monoclinic CoMn2O5(OH) in #4, pH: 13; a Pourbaix diagram (r2SCAN+rVV10, with tabulated energies of ions and oxides); aqueous decomposition free energy ΔG_pbx at 1.23 V and pH 13 0.01 eV per atom; atomic fraction lost to dissolution or gas evolution at pH 13 and 1.23 V (excluding O and H) 0.0 %; Pilling–Bedworth ratio for the O-containing solids formed at pH 13 and 1.23 V 1.0